DFT results

ideal β-cristobalite GeO2
functional: MACE-MPA-0 (machine-learned potential)
average volume per atom: 21.4 Å³ per atom
experiment: GeO2 (P42/mnm): volume 9.22 Å³/atom (diffraction)